{"formula": "ScTi2Zn6", "sg": "P6/mmm", "case": "on the lattice of ScZr2Zn6", "xc": "DFT-LDA", "density of states within about 0.2 eV of the Fermi level [states/eV per atom]": 0.902}
{"formula": "SrCs2Ge2Se2S2", "sg": "No. 12", "xc": "DD-PBE0", "theoretical band gap [eV]": 1.58}
{"formula": "SnInTi6", "sg": "No. 187", "xc": "HISS", "density of states within about 0.2 eV of the Fermi level [states/eV per atom]": 0.483}
{"formula": "SnAg2MgS4", "sg": "No. 82", "xc": "r²SCAN", "formation energy [eV per atom]": -0.69}
{"formula": "Zr2Hf2S3Se5", "sg": "No. 156", "xc": "HSE06+D3(BJ)", "volume [Å³ per atom]": 22.8}
{"formula": "ordered Ga0.2Sc0.8N", "sg": "No. 44", "xc": "HSE", "theoretical band gap [eV]": 3.65}
{"formula": "ZnCuY2As2O2", "sg": "No. 115", "case": "biaxially strained by +1.6% in the (110) plane", "xc": "r²SCAN", "density of states within about 0.2 eV of the Fermi level [states/eV per atom]": 0.174, "energy relative to the unstrained cell [meV/atom]": 4.092, "mean in-plane stress, positive in tension [GPa]": 2.355}
{"formula": "ordered Si0.5Ge0.125Sn0.375", "sg": "No. 3", "xc": "HSE", "remark": "doubtful", "theoretical band gap [eV]": 0.28}
{"formula": "CrV3B8", "sg": "No. 191", "xc": "MACE-MPA-0 (machine-learned potential)", "formation energy [eV per atom]": -0.66}
{"formula": "Zn2CdS2Se", "sg": "No. 119", "xc": "r²SCAN", "formation energy [eV per atom]": -0.86}
{"formula": "ordered Sn0.5Si0.5O2", "sg": "No. 20", "xc": "GGA-PBEsol", "electron effective mass [electron masses]": 0.54}
{"formula": "CaBaSe2O6", "sg": "No. 148", "xc": "r²SCANh+SOC", "volume [Å³ per atom]": 16.7}
{"formula": "Ga6Ba", "sg": "No. 123", "xc": "HSE", "density of states within about 0.2 eV of the Fermi level [states/eV per atom]": 0.328}
{"formula": "Be3Hg2SSe4", "sg": "R3m", "xc": "DFT-LDA", "remark": "doubtful: it includes the strain energy of another functional's geometry", "formation energy [eV per atom]": -0.48}
{"formula": "Cd3BeSe4", "sg": "No. 121", "xc": "GGA-PBEsol", "electron effective mass [electron masses]": 0.10}
{"formula": "zinc(II) bromide", "sg": "No. 164", "xc": "r²SCAN+D3(BJ)", "remark": "without LO-TO splitting", "highest zone-center phonon [cm⁻¹]": 198}
{"formula": "SrMoIr", "sg": "P4/nmm", "xc": "HSE", "formation energy [eV per atom]": -0.03}
{"formula": "ordered Cd0.25Zn0.75Se", "sg": "No. 215", "xc": "GGA-PBEsol", "volume [Å³ per atom]": 23.8}
{"formula": "HgSn2Pb2Se5", "sg": "No. 8", "xc": "r²SCAN", "volume [Å³ per atom]": 28.5}
{"formula": "GaLa4PS2", "sg": "No. 10", "xc": "GGA-PBEsol", "remark": "without LO-TO splitting", "highest zone-center phonon [cm⁻¹]": 260}
{"formula": "EuMn2Bi2", "sg": "P-3m1", "xc": "HSE", "remark": "not the ground state; without LO-TO splitting", "highest zone-center phonon [cm⁻¹]": 161}
{"formula": "L12 Cu3Pd", "case": "at a pressure of 4.5 GPa", "xc": "r²SCAN", "remark": "without LO-TO splitting", "highest zone-center phonon [cm⁻¹]": 258}
{"formula": "ZnVNb6", "sg": "No. 139", "xc": "GGA-PBEsol", "remark": "doubtful", "resistivity from phonons at 300 K (in the basal plane) [μΩ cm]": 52.92, "resistivity from phonons at 300 K (along c) [μΩ cm]": 104.1, "electron-phonon coupling constant λ": 1.363, "electrons' mean free path at 300 K [nm]": 1.410}
{"formula": "Ge2BiNbO6", "sg": "No. 146", "xc": "r²SCAN", "hole mass (harmonic mean over directions) [m_e]": 0.783}
{"formula": "AlGa2InAs4", "sg": "No. 38", "xc": "r²SCAN", "volume [Å³ per atom]": 24.2}
{"formula": "Mg2Cd4S3Se3", "sg": "P3m1", "case": "at 4.5 GPa", "xc": "PBEsol+D3", "volume [Å³ per atom]": 23.5}
{"formula": "InAl6P6As", "sg": "R3m", "xc": "PET-MAD-S 1.6 (machine-learned potential)", "formation energy [eV per atom]": -0.65}
{"formula": "Sn5Ge2Si3", "sg": "Imm2", "xc": "PET-MAD-S 1.6 (machine-learned potential)", "remark": "without LO-TO splitting", "highest zone-center phonon [cm⁻¹]": 408}
{"formula": "orthorhombic AgCNS", "sg": "Pnnm", "case": "-1% biaxial strain in the (001) plane", "xc": "r²SCAN", "volume [Å³ per atom]": 20.2, "observed": "unstrained AgCNS (Pnnm): volume = 20.16 Å³/atom (diffraction)"}
{"formula": "HgNaCsTe2", "sg": "No. 119", "xc": "HSE", "theoretical smallest direct gap [eV]": 1.143}
{"formula": "Y2TiRh3", "sg": "P4/mmm", "xc": "HSE", "theoretical band gap [eV]": 0.00}
{"formula": "Li2Au2SnPbO4", "sg": "C2", "xc": "GGA-PBEsol", "hole mass (harmonic mean over directions) [m_e]": 0.442}